According to LDA, AgNi5 [Cmmm] has a net magnetic moment of 0.43 μB per atom. At the PBEsol level, GaMnRu$_{2}$ [Fm$\bar{3}$m] (cell parameters taken from Co$_{2}$MnGa) shows a net magnetic moment of 0.54 μB per atom. At the LDA level, tetragonal rutile O$_{2}$V shows a net magnetic moment of 0.32 μB per atom. According to r2SCAN, RhNi3 [I4/mmm] has a net magnetic moment of 0.83 μB per atom. According to revPBE0, BeHgMnTe3 [Imm2] (remark: not the ground state) has a net magnetic moment of 0.83 μB per atom. According to PBEsol, pyrochlore Lu$_{2}$O$_{7}$V$_{2}$ (at 12 GPa) has a net magnetic moment of 0.18 μB per atom. In experiments on Lu2O7V2 (Fd-3m), the net moment is 0.176 μB/atom (at 5 K, by magnetisation measurements, on a polycrystal). At the r2SCAN+rVV10 level, Ba$_{3}$NiO$_{4}$ [R$\bar{3}$c] ([11$\bar{2}$0] axis strained uniaxially by -1.2%) shows a net magnetic moment of 0.25 μB per atom. According to r2SCAN+D3(BJ), LaBiRuAlO6 [R3] has a net magnetic moment of 0.10 μB per atom. According to optB86b-vdW+SOC, L12 Co$_{3}$Pt has a net magnetic moment of 1.38 μB per atom. At the HSE06 level, F$_{6}$IrNa [R$\bar{3}$] ([1$\bar{1}$00] axis strained uniaxially by +3%) shows a net magnetic moment of 0.25 μB per atom. According to AM05, RuTaO4 [I41md] (remark: doubtful: the smearing may have much effect on the result) has a net magnetic moment of 0.04 μB per atom. At the r2SCAN level, MnO$_{6}$Pd$_{2}$Pt [Cmmm] (+0.75% isotropic strain within the (001) plane) shows a net magnetic moment of 0.45 μB per atom. At the WC level, tetrataenite (FeNi) (ε = +3% along [100], all other strain components zero) shows a net magnetic moment of 1.65 μB per atom. In experiments on unstrained Fe0.5Ni0.5 (alloy, Fm-3m), the saturation moment per atom is 1.69 μB (experimental value quoted from Swartzendruber et al.). According to r2SCAN, CuV2O6 [P-1] (+1% uniaxial strain along [001], other dimensions held) has a net magnetic moment of 0.11 μB per atom. According to r2SCAN+D3(BJ)-ATM, CuPdTiY [F$\bar{4}$3m] has a net magnetic moment of 0.44 μB per atom. At the r2SCAN+rVV10 level, Ta2VMnCo2 [C2/m] (remark: doubtful) shows a net magnetic moment of 0.51 μB per atom.